Q: What does r²SCAN give for monoclinic Cs2ZrCl4Br2 (C2/m)?
A: The computed minimum vertical band gap is 3.657 eV.

Q: What does r²SCAN give for tetragonal ordered CdS0.8Se0.2 (I-4)?
A: The hole effective mass (harmonic mean over directions) is 0.325 m_0.

Q: What does r²SCAN give for Ir on the Cr site in B1 chromium(III) nitride (on 1 of 16 sublattice sites) (remark: not the ground state)?
A: The ΔE_sub is 3.20 eV.

Task: estimate the PBEsol result for Au substituting for Ni in NiCuGa4 (Fmmm) (1 in 4).
Answer: ΔE_sub 0.70 eV

Task: estimate the HSE06 result for a neutral Cl self-interstitial in trigonal KNiIrCl6 (P312) (27-atom supercell, elemental reference states) (remark: doubtful: it includes the strain energy of another functional's geometry).
Answer: formation enthalpy 1.43 eV

Task: estimate the rSCAN result for Al on the Sn site in monoclinic ordered Sn0.2Ge0.8 (C2/m) (on 1 of 6 sublattice sites).
Answer: DOS near E_F (about ±0.4 eV) 0.074 states/eV per atom

Task: estimate the PBEsol result for Fe on the Co site in trigonal CoAuSn2 (P-3m1) (on 1 of 9 sublattice sites) (remark: doubtful).
Answer: total spin magnetic moment of the cell 1.357 μ_B

Task: estimate the r²SCAN+SOC result for the (001) facet of monoclinic Ag4Zn2Ga5 (C2/m) (film thickness 6.3 Å) (remark: doubtful: it includes the strain energy of another functional's geometry).
Answer: surface formation energy 0.84 J m⁻²

Task: estimate the r²SCAN result for a neutral Ca-on-Mg antisite in Ca2Mg2CuP3 (P63/mmc) (48-atom cell, from the pure elements).
Answer: formation enthalpy 0.25 eV

Task: estimate the r²SCAN result for the (110) facet of tetragonal Pt5Al (P4/mmm) (film thickness 5.9 Å).
Answer: computed bandgap 0.00 eV

Task: estimate the r²SCAN result for the (100) facet of tetragonal ScAgAs2 (P4/nmm) (film thickness 9.6 Å).
Answer: workfunction 4.60 eV

Task: estimate the AM05 result for a neutral Cu vacancy in MgCu2GeSe4 (I-42m) (32-atom cell, from the pure elements) (remark: doubtful: it includes the strain energy of another functional's geometry).
Answer: formation enthalpy 0.40 eV

Task: estimate the GAM result for a neutral Tl vacancy in YTlSeTe (R3m) (28-atom cell, from the pure elements) (remark: doubtful: it includes the strain energy of another functional's geometry).
Answer: formation enthalpy 0.65 eV

Task: estimate the LDA result for the (010) facet of monoclinic VMo2 (P21/m) (film thickness 10.9 Å) (remark: doubtful: it includes the strain energy of another functional's geometry).
Answer: surface formation energy 3.24 J m⁻²

Q: What does PBEsol give for monoclinic Sc3Pd7 (C2/m)?
A: The V/N is 15.7 Å^3/atom.

Q: What does r²SCAN give for the (001) facet of monoclinic Zr2IrP (P21/m) (film thickness 7.1 Å)?
A: The surface formation energy is 1.82 J m⁻².

Task: estimate the PBEsol result for beta-tellurium(VI) oxide.
Answer: V/N 11.7 Å^3/atom
Experimentally, it has a volume of 11.35 Å³/atom (diffraction).

Task: estimate the OFR2 result for In on the Zr site in trigonal Zr2Sn2PtS10 (P-3m1) (on 1 of 6 sublattice sites) (remark: doubtful).
Answer: computed largest energy gap near the Fermi level 0.376 eV

Q: What does HSE06 give for Ti4SiC2S (P-6m2)?
A: The DOS near E_F (about ±0.4 eV) is 0.271 states/eV per atom.

Task: estimate the r²SCAN+D3(BJ)-ATM result for a neutral Pd-site vacancy (site 4 of 7) in orthorhombic Pd13In3 (Amm2) (supercell of 32 atoms, under palladium-rich conditions).
Answer: formation enthalpy 1.47 eV

Task: estimate the HSE06 result for Ge substituting for P in Rb4CdP2 (R-3m) (1 in 8) (remark: doubtful).
Answer: computed largest energy gap near the Fermi level 0.715 eV and computed E_LUMO − E_HOMO 0.715 eV

Task: estimate the LDA result for orthorhombic TiMo3S6Se2 (Pmm2).
Answer: DOS near E_F (about ±0.4 eV) 0.374 states/eV per atom

Q: What does HSE06 give for monoclinic yttrium sesquioxide (C2/m)?
A: The hole effective mass (harmonic mean over directions) is 0.903 m_0, the Hill shear modulus is 49.66 GPa, the VRH Young's modulus is 134.3 GPa, the single-crystal elastic constant C11 is 263.7 GPa, the single-crystal elastic constant C12 is 149.1 GPa and the single-crystal elastic constant C13 is 98.91 GPa.
When Y2O3 (Ia-3) is measured, the shear modulus is 65 GPa and the Young's modulus is 180 GPa (ceramic, 298 K).

Q: What does HSE06 give for the (110) surface of Zn3Al (P4/mmm) (9.8 Å film) (remark: doubtful)?
A: The workfunction is 4.49 eV.

Q: What does HSE06 give for the (100) facet of orthorhombic Pb4SnSe2Te3 (Imm2) (film thickness 8.9 Å)?
A: The computed bandgap is 1.26 eV.

Q: What does PBEsol give for a (101) film of W2Mo (~12 Å thick ({310} of the parent cubic lattice), outermost W replaced by V)?
A: The average nearest-neighbor distance ⟨d_NN⟩ is 2.617 Å, the thickness between the outermost atoms is 10.38 Å and the distance from a substituent to the closest unsubstituted atom of the slab is 2.528 Å.

Task: estimate the PET-OMat-S (machine-learned potential) result for a substitutional Co impurity in hexagonal close-packed aluminium (on 1 of 36 sublattice sites).
Answer: ΔE_sub -0.51 eV

Task: estimate the r²SCAN result for CaCu4Al8 (I4/mmm).
Answer: DOS near E_F (about ±0.4 eV) 0.212 states/eV per atom

Task: estimate the r²SCAN result for Ag3PdZn2Si4 (C2).
Answer: DOS near E_F (about ±0.4 eV) 0.290 states/eV per atom

Task: estimate the MACE-MPA-0 (machine-learned potential) result for rhombohedral Y2PTe (R3m).
Answer: compression modulus 72 GPa

Task: estimate the TASK result for the (11-20) facet of rhombohedral KLi2AsBr6 (R-3) (film thickness 13.4 Å).
Answer: ionisation energy 7.03 eV

Task: estimate the PBEsol result for a neutral Zn-site vacancy (site 1 of 2) in monoclinic Cd2ZnTe3 (Pm) (24-atom supercell, elemental reference states).
Answer: formation enthalpy 2.23 eV